Task: estimate the GFN1-xTB (tight binding) result for ordered Ge0.5Si2.5N4 (space group No. 166) (biaxial ε_∥ = -3%, (0001) plane).
Answer: volume 8.8 Å³/atom

Task: estimate the PBE0 result for Sr2PbSnO6 (space group I4/m).
Answer: calculated smallest direct gap 2.732 eV

Task: estimate the PBE result for TaNbP2 (space group P-6m2).
Answer: volume 16.0 Å³/atom

Q: What does HSEsol give for Y2HfTiO7 (space group C2/m) (C2/m order with 100% unlike pairs)?
A: The calculated band gap is 5.83 eV.

As measured, BaZrO3 (Pm-3m) at ambient pressure has a volume of 14.73 Å³/atom (diffraction).
Task: estimate the PBEsol result for cubic perovskite BaZrO3 (P = 8 GPa, initial space group P4mm).
Answer: volume 14.1 Å³/atom

Task: estimate the PBE result for a sheet of CrBi2S2Te2 (+1.5% biaxial strain in its plane).
Answer: average nearest-neighbour interatomic distance 2.819 Å, height difference Δz between the highest and lowest atoms 9.974 Å, d_min(Bi–first shell) 2.747 Å and distance from bismuth to the furthest atom in its first coordination sphere 3.081 Å

Q: What does LAK give for ordered Sn0.5Ge0.5 (space group No. 194)?
A: The density of states N(E) averaged over approximately E_F ± 0.2 eV is 0.440 states/eV per atom.

Task: estimate the LDA result for ordered Mg0.8Zn0.2O (space group No. 166).
Answer: calculated band gap 2.99 eV

Q: What does PBE give for Ga2AlN3 (space group Cm) (+3% uniaxial strain along [100])?
A: The orientationally averaged effective hole mass (harmonic average) is 0.505 m0, the strain energy is 8.682 meV/atom and the σ_uniaxial (tensile > 0) is 8.020 GPa.

Q: What does r²SCAN give for LuNbO4 (space group No. 13)?
A: The d_min(O–first shell) is 1.859 Å and the distance from oxygen to the furthest atom in its first coordination sphere is 1.957 Å.

Measurements on unstrained FeNi (alloy, Fm-3m) find an ordered moment of 2.6 μB (for Fe, neutron diffuse scattering).
Task: estimate the LDA result for L10 FeNi (space group P4/mmm) (+2% biaxial strain in the (001) plane, other dimensions held).
Answer: density of states N(E) averaged over approximately E_F ± 0.2 eV 0.666 states/eV per atom, average v_F 4.418 10⁵ m/s, DOS spin polarization near E_F -33.24 %, maximum spin magnetic moment on a single atom 2.525 μ_B, strain energy 11.19 meV/atom and average in-plane normal stress (+ tensile, − compressive) 9.075 GPa

Task: estimate the HSE06@PBE result for ordered Mg0.25Zn0.5Cd0.25O (space group No. 6).
Answer: calculated smallest direct gap 2.403 eV

Task: estimate the r2SCAN+SOC result for Ge5C7 (space group No. 156) (biaxial ε_∥ = -1%, (0001) plane).
Answer: density of states N(E) averaged over approximately E_F ± 0.4 eV 0.138 states/eV per atom

When SnO2 (P42/mnm) is measured, the highest zone-centre phonon is 779.2 cm⁻¹ (rutile, powder, Raman).
Q: What does SevenNet-0 (machine-learned potential) give for rutile SnO2 (space group P42/mnm) (remark: without LO-TO splitting)?
A: The highest optical phonon frequency at Γ is 699 cm⁻¹.

Task: estimate the HSE06@PBE result for Na2AgI3 (space group No. 164) (biaxial ε_∥ = -0.8%, (0001) plane).
Answer: calculated band gap 3.57 eV

Task: estimate the MACE-MPA-0+D3(BJ) (machine-learned potential) result for LaYS3 (space group No. 156).
Answer: formation energy per atom -2.20 eV per atom

As measured, SrRuO3 (orthorhombic perovskite, Pnma) at ambient pressure has a saturation moment per atom of 0.28 μB.
Task: estimate the r²SCAN result for cubic SrRuO3 (space group Pm-3m) (at 2.5 GPa).
Answer: net magnetization 0.41 μB/atom

Task: estimate the PBEsol result for ordered Ta0.25Nb0.75Se2 (space group No. 10) (-1.5% [100] uniaxial strain).
Answer: density of states N(E) averaged over approximately E_F ± 0.4 eV 0.648 states/eV per atom

Task: estimate the r²SCAN result for ordered Hf0.75Ti0.25N (space group No. 25) (remark: doubtful).
Answer: density of states N(E) averaged over approximately E_F ± 0.2 eV 0.277 states/eV per atom

Task: estimate the PBE+U result for Na3CoF6 (space group No. 14).
Answer: volume 12.9 Å³/atom

Task: estimate the PBE result for InAl2N3 (space group Cmc21).
Answer: orientationally averaged effective hole mass (harmonic average) 0.613 m0

Task: estimate the PBEsol result for PbNi2O3 (space group No. 65) (pressure: 4 GPa).
Answer: net magnetization 0.09 μB/atom

Q: What does vdW-DF2 give for a two-dimensional (2D) nanosheet of NiClI?
A: The net magnetization is 0.67 μB/atom.

Q: What does PBEsol give for ordered Al1.75Ga0.25NP (space group No. 6) (pressure: 2 GPa)?
A: The distance from phosphorus to the furthest atom in its first coordination sphere is 2.437 Å and the relative change in volume ΔV/V_0 is -1.637 %.